Eu₂CuZn (R3m, no. 160) by HSE06+D3(BJ) (remark: without LO-TO splitting) => top optical phonon 193 cm⁻¹
Cu3Au-type MnNi₃, +1.6% (001) biaxial strain by HSE12s (remark: doubtful) => volume 12.5 Å³ per atom [measured: unstrained MnNi3 (Pm-3m): volume = 11.60 Å³/atom (diffraction)]